First-principles data

crystal, symmetry, system, theory, remark, result, measured
MnFePdNi, Ama2, -, PET-OMat-S (machine-learned potential), -, frequency of the lowest Γ-point optical mode (negative values denote imaginary frequencies) 63.70 cm^-1, -
InAl4P3As2, Cm, "neutral Al-on-As antisite (site 1 of 2), 30-atom cell", revPBE, "doubtful: the moment doesn't fit the electron count, so bands are partly filled on this k-mesh", total magnetic moment per cell 0.667 Bohr magnetons; maximum atom-resolved spin moment 0.070 Bohr magnetons, -
InGa3PBi3, R3m, -, PBE, -, calculated density 6.469 g cm⁻³; mean nearest-neighbour distance 2.616 Å; lattice parameter a 8.911 Å; c-axis length 11.00 Å; average distance between Bi and its 4 nearest neighbours 2.812 Å, -
α-stannous oxide, No. 129, -, PBE+D3(BJ), -, average volume per atom 17.4 Å^3/atom, "volume = 18.13 Å³/atom (296 K, diffraction)"
Cd6 S4 Se1 Te1, No. 21, -, RPBE, doubtful: it includes the strain energy of another functional's geometry, formation energy referenced to the I-4m2 phases of Cd3S2Se and Cd3S2Te 1.369 meV atom⁻¹, -
Br1 Cl1 Ti1, No. 129, -, WC, -, maximum atom-resolved spin moment 2.170 Bohr magnetons, -
hafnium ditelluride, No. 164, "nanosheet, 1 layer", PBE+D3(BJ), -, work function Φ 4.70 eV, -
GaSc3N4, Pmm2, -, PET-MAD-S 1.6 (machine-learned potential), -, average volume per atom 12.8 Å^3/atom, -
zirconium diselenide, No. 194, "nanosheet, 2 layers", PBE+D3(BJ), -, valence band maximum below the vacuum level 6.02 eV, "ZrSe2 (P-3m1): ionisation energy = 6.12 eV (single crystal, (001) face, photoemission)"
Mo1 O9 Te1 W1, No. 38, -, PBE, -, calculated density 5.479 g cm⁻³; mean nearest-neighbour distance 1.907 Å; lattice parameter a 3.821 Å; lattice parameter b 5.400 Å; c-axis length 16.20 Å; average distance between W and its 6 nearest neighbours 1.911 Å, -
rock-salt tin monotelluride, -, "(001) facet, 9.4 Å film", HSE06, -, valence band maximum below the vacuum level 4.31 eV, -
magnesium tin nitride, No. 160, "(11-20) facet, 6.8 Å film", r2SCAN+D3(BJ), doubtful: it includes the strain energy of another functional's geometry, surface energy per unit area 1.71 J m⁻², -
Ge1 Ni1 Pt1 Si1, No. 99, "(110) facet, 7.0 Å film", PBEsol, doubtful, density of states within about 0.2 eV of the Fermi energy 0.273 states/eV per atom, -
Ge1 Sc2 Se1 Te3, No. 44, "(010) facet, 5.9 Å film", PBE, -, CBM depth below vacuum 4.20 eV, -
C1b MnPtSb, -, -, r2SCAN, -, density of states within about 0.4 eV of the Fermi energy 0.281 states/eV per atom; spin polarization near EF 48.15 %; maximum atom-resolved spin moment 4.068 Bohr magnetons, "ordered moment = 4.02 μB (half-Heusler, for Mn, spin moment only, XMCD sum rules)"
trigonal tellurium, No. 154, "Br at a substitutional site (BrTe), under +1% of biaxial strain in the (0001) plane, 1 in 27", PBE+D3(BJ), -, lattice parameter a 4.353 Å, -
Ga1 In1 Se2, No. 186, "nanosheet, 2 layers", HSE06@PBE, doubtful, valence band maximum below the vacuum level 5.80 eV, -
LiSr2Ge3, Pnnm, "(010) surface, 11.7 Å film", PBE, -, density of states within about 0.2 eV of the Fermi energy 0.182 states/eV per atom, -
MoSiC2, P-4m2, -, r2SCAN, -, density of states within about 0.4 eV of the Fermi energy 0.642 states/eV per atom, -
Pb2SSe, R-3m, "(11-20) surface, 4.3 Å film", LDA, -, CBM depth below vacuum 3.50 eV, -
Al6AsPN4, Cm, -, PBE, -, average distance between P and its 4 nearest neighbours 2.370 Å; average distance between As and its 4 nearest neighbours 2.444 Å, -
C1 N1 Nb1 Zr1, No. 123, "(110) facet, 6.7 Å film", PBEsol, -, surface energy per unit area 1.70 J m⁻², -
Ge1 Sc4 Te7, No. 164, "neutral Sc monovacancy (VSc) (site 2 of 2), 36-atom cell", PBE, -, mean radial shift ⟨Δr⟩ of the defect's first neighbours (negative if inward) 0.449 Å; maximum change in position of a host atom 0.897 Å, -
aluminium oxide, No. 148, "(11-20) facet, 7.2 Å film", MACE-MPA-0 (machine-learned potential), -, surface energy per unit area 1.59 J m⁻², Al2O3 (phase not stated): mean surface energy = 0.905 J/m² (polycrystal)